Simulation summary

crystal	symmetry	case	lab value	functional	remark	result
Li8Se3O	Pm-3m	keeping the Li8S3O lattice	-	revPBE	-	electron effective mass m* 0.44 m_e
Ge3Sc2Se3Te3	C2/m	at 1 GPa	-	PBE	-	volume 25.7 Å³ per atom
FeMn2Sn	Fm-3m	-	-	PBE	-	density 8.137 g/cm³; mean NN distance 2.661 Å; lattice parameter along the a axis 6.146 Å; average distance from the Fe site to its 8 nearest neighbors 2.661 Å
monoclinic hafnium(IV) oxide	P2_1/c	+4.5% (001) biaxial strain, out-of-plane dimension fixed	-	PBEsol	-	electron effective mass m* 1.40 m_e
NaAuC2N2	R-3	-	-	r2SCAN	doubtful	hole conductivity effective mass (directional harmonic mean) 0.433 m_e
AgInPt3O8	R3m	-	-	PBE0@PBE	-	calculated band gap 3.19 eV
cubic dilithium sulfide	-	-	-	PBEsol	-	lowest zone-center optical phonon frequency (negative if imaginary) 338.0 cm-1; average high-frequency dielectric constant 3.976; isotropically averaged refractive index n(λ → ∞) 1.994; birefringence (n_e − n_o) 0.000
Te2V2O9	Fdd2	-	-	r2SCAN	doubtful: it includes the strain energy of another functional's geometry	formation energy per atom -1.84 eV/atom
ScGaO3	Pm-3m	-	-	PBE	-	electronic density of states near the Fermi level (within about 0.2 eV) 1.014 states/eV per atom
cubic perovskite AgMgF3	-	-	-	HSE06	-	calculated smallest valence-to-conduction band gap at the same k-point 4.804 eV
SnSi5C6	P3m1	-	-	PBE	-	electron effective mass m* 0.42 m_e
palladium	Fm-3m	-	C44 = 71.2 GPa (fcc, 0 K), Poisson's ratio = 0.39 (fcc), longitudinal speed of sound = 4372 m/s (polycrystal, 293 K), transverse speed of sound = 1900 m/s (fcc), Debye temperature = 275 K (fcc, calorimetric, approximate)	LDA	-	c44 90.80 GPa; Poisson's ratio ν_H in the Hill approximation 0.378; v_L (polycrystal) 5.004 km s⁻¹; transverse elastic wave velocity in the polycrystal 2.214 km s⁻¹; θ_D from elastic constants 307.2 K
ordered Hg0.5Zn0.5S0.5Se0.5	P3m1	-	-	PBE	-	volume 25.2 Å³ per atom
SnCuO2	-	two-dimensional (2D) nanosheet, uniaxially strained in-plane by +1.2%, normal to a shortest lattice vector	-	PBE+D3(BJ)	doubtful	electronic density of states near the Fermi level (within about 0.2 eV) 0.238 states/eV per atom; strain-induced change in total energy 0.983 meV per atom
LaGa2	P6/mmm	-	volume = 23.71 Å³/atom (diffraction)	PET-OMat-S (machine-learned potential)	-	volume 24.1 Å³ per atom
ScGa3Al2N6	P3m1	-	-	PET-OMAD-S (machine-learned potential)	-	bulk modulus B 177 GPa
2H-carborundum	P6_3mc	initial structure: wurtzite	SiC (cubic, F-43m): smallest direct gap = 6.0 eV (300 K)	GFN1-xTB (tight binding)	-	calculated smallest valence-to-conduction band gap at the same k-point 4.221 eV
carbon	Fmmm	uniaxial [100] strain of +2%, laterally clamped	-	optB88-vdW	-	strain-induced change in total energy 11.15 meV per atom; σ (uniaxial, tension positive) 19.92 GPa
alpha-elemental boron	-	-	B (phase not stated): band gap = 1.55 eV (298 K)	GLLB-SC	-	calculated band gap 1.99 eV
cubic titanium monoboride	-	keeping the TiC lattice	unstrained TiB (Pnma): Debye temperature = 662 K (calorimetric, traces of TiB2, low-temperature specific heat)	PBEsol	-	c44 50.88 GPa; Poisson's ratio ν_H in the Hill approximation 0.332; v_L (polycrystal) 9.557 km s⁻¹; transverse elastic wave velocity in the polycrystal 4.797 km s⁻¹; θ_D from elastic constants 745.9 K
ordered Sc0.5In0.25Ga0.25N	P2_1/m	biaxially strained by -0.8% in the (001) plane	-	PET-OMat-S (machine-learned potential)	-	volume 11.4 Å³ per atom
MnCoNi2B2	Fmm2	-	-	PBE	-	formation energy per atom -0.26 eV/atom
C40 niobium disilicide	-	-	band gap = 0 eV (a metal, no gap)	LDA	-	calculated band gap 0.00 eV
NbMo2	P-3m1	+3.6% biaxial strain in the (0001) plane	-	r2SCAN	without LO-TO splitting	ω_max(Γ) 214 cm-1
ruthenia	P4_2/mnm	-	-	r2SCAN	-	electronic density of states near the Fermi level (within about 0.2 eV) 0.489 states/eV per atom
NiHfO3	R-3	-	-	PBEsol	-	max. atomic spin moment m_s 1.588 μ_B
WReS4	P-6m2	6 GPa	-	optB88-vdW	-	electronic density of states near the Fermi level (within about 0.2 eV) 0.517 states/eV per atom; max. atomic spin moment m_s 0.000 μ_B
ordered AlP0.5Sb0.5	P4/mmm	-	-	r2SCAN	-	formation energy per atom 0.01 eV/atom
YPd3N2I2	Cc	biaxially strained by -4.5% in the (001) plane	-	PBE	-	lattice parameter along the a axis 10.60 Å; lattice constant b 11.03 Å; lattice constant c 6.071 Å; density 6.538 g/cm³; mean NN distance 2.192 Å; min. Y–1NN distance 2.228 Å
ordered In0.4Ga0.6Sb	C2	-	In0.4Ga0.6Sb (alloy, F-43m): band gap = 0.4 eV (polycrystal, 300 K, electrical and optical)	PBEsol	-	calculated band gap 0.00 eV
rock-salt silver monoiodide	-	-	AgI (wurtzite, P63mc): shear modulus = 4.39 GPa (298 K, Hill average of measured single-crystal constants, ultrasonic pulse); AgI (β, P63mc): Young's modulus = 12 GPa	GFN1-xTB (tight binding)	-	G_VRH 16.78 GPa; modulus of elasticity (Hill average) 46.00 GPa; c11 96.44 GPa; c12 40.49 GPa; c44 11.76 GPa
Ti6VSiC4	P-6m2	-	-	PBEsol	-	formation energy per atom -0.72 eV/atom